Calculated properties

compound & symmetry & case & method & remark & result & observed \\
\hline
Li2HfBr6 & P-31m & - & r²SCAN+D3(BJ) & - & energy of formation -1.89 eV/atom & - \\
rhombohedral Li2O6SeSi & #146 & - & mBEEF & - & volume 9.1 Å³/atom & - \\
Mg4NiPdGe2 & P-6m2 & - & RPA@r²SCAN & - & energy of formation -0.34 eV/atom & - \\
rhombohedral AgAl5S7Se & #160 & - & r2SCAN & - & theoretical band gap 1.86 eV & - \\
cubic AlCoMn2 & #216 & under biaxial strain of +0.75% in the (110) plane & N12 & doubtful & net moment 0.50 μB/atom & unstrained AlCoMn2 (F-43m): saturation moment per atom = 0.4875 μB (polycrystal, 5 K, SQUID) \\
triclinic C4H5N3Se & #2 & at p = 3 GPa & r²SCAN+D3(BJ) & - & longest distance from N to its first shell of neighbours 1.317 Å; change in volume -14.02 % & - \\
CdHgSSe & P3m1 & -2.4% biaxial strain in the (0001) plane, other dimensions held & r2SCAN & - & lowest optical phonon at the zone centre (negative if imaginary) 19.11 cm⁻¹ & - \\
tetragonal As4Co3La2Mn & #115 & - & PBEsol+DMFT & - & largest lasting moment of a d shell in the paramagnet 3.357 μB; largest instantaneous moment of a d shell 3.542 μB & - \\
trigonal Cd3Se5TeZn3 & #156 & under biaxial strain of -0.8% in the (0001) plane & MS-PBEl & - & hole mass (harmonic mean over directions) 0.279 m_e; energy relative to the unstrained cell 0.888 meV/atom; mean in-plane stress, positive in tension -0.691 GPa & - \\
hexagonal AuBi2Zr6 & #189 & - & PBEsol & - & elastic constant C33 155.0 GPa; elastic constant C44 66.78 GPa; Poisson's ratio (Hill average) 0.298; longitudinal speed of sound in a polycrystal 4.462 km/s; transverse speed of sound in a polycrystal 2.395 km/s; elastic Debye temperature 282.6 K & - \\
hexagonal NiSe2Zr6 & #189 & - & PBEsol+DMFT & - & largest lasting moment of a d shell in the paramagnet 0.061 μB; largest instantaneous moment of a d shell 1.075 μB; mass enhancement of the quasiparticles 1.037 & - \\
hexagonal FeH3Na & #194 & all spins aligned parallel & r²SCAN+SOC & - & net moment 0.39 μB/atom & - \\
Zr12ScAl5N6 & P-62m & - & r2SCAN & - & energy of formation -1.19 eV/atom & - \\
cubic perovskite strontium metasilicate & - & - & rSCAN & - & mean electron mass 0.33 m_e & - \\
trigonal Ge2Ni3Si & #156 & - & PBEsol & - & density 7.350 g/cm³; mean distance to the nearest neighbour 2.347 Å; lattice constant a 3.899 Å; lattice constant c 11.99 Å; mean distance from the Si site to its first shell of neighbours 2.522 Å & - \\
triclinic CuGeLiMgSTe3 & #1 & - & GW (G0W0@r²SCAN) & - & onset of strong absorption (10 per μm) 2.016 eV; reflectance at 589 nm 31.10 %; refractive index at 589 nm 3.391; extinction coefficient at 589 nm 0.635; refractive index at 193 nm 2.347; extinction coefficient at 193 nm 1.897 & - \\
orthorhombic Al5Hf3 & #47 & in the Hf3Ga5 lattice & OFR2 & - & density of states within about 0.2 eV of the Fermi level 0.477 states/eV per atom & - \\
cubic Li7Pt & #225 & - & PBEsol & - & volume 15.2 Å³/atom & - \\
IrRh5Al8 & P2/m & -0.75% biaxial strain in the (001) plane & r2SCAN & - & lattice constant a 7.096 Å; lattice constant b 4.161 Å; lattice constant c 7.293 Å; density 7.545 g/cm³; mean distance to the nearest neighbour 2.499 Å; shortest distance from Al to its first shell of neighbours 2.477 Å & - \\
orthorhombic Pb2S3Sn & #59 & under biaxial strain of -1% in the (001) plane & LDA & - & energy relative to the unstrained cell 2.924 meV/atom; mean in-plane stress, positive in tension -1.925 GPa & - \\
orthorhombic dichromium boride & - & under uniaxial strain of +4.5% in the [100] direction & PET-MAD-S 1.6 (machine-learned potential) & - & energy relative to the unstrained cell 23.11 meV/atom; uniaxial stress, positive in tension 17.35 GPa & - \\
Hf2PtS4Te2 & P3m1 & on the lattice of Hf2ZrS4Te2 & rev-vdW-DF2 & - & density of states within about 0.2 eV of the Fermi level 0.205 states/eV per atom & - \\
orthorhombic ordered K0.5Na0.5TaO3 & #38 & under biaxial strain of +3% in the (100) plane & PBEsol & - & lattice constant a 7.820 Å; lattice constant b 5.783 Å; lattice constant c 5.783 Å; density 6.604 g/cm³; mean distance to the nearest neighbour 2.065 Å; shortest distance from K to its first shell of neighbours 2.752 Å & - \\
monoclinic Al4GdO12Y3 & #6 & - & SevenNet-0 (machine-learned potential) & - & lowest optical phonon at the zone centre (negative if imaginary) 103.7 cm⁻¹ & - \\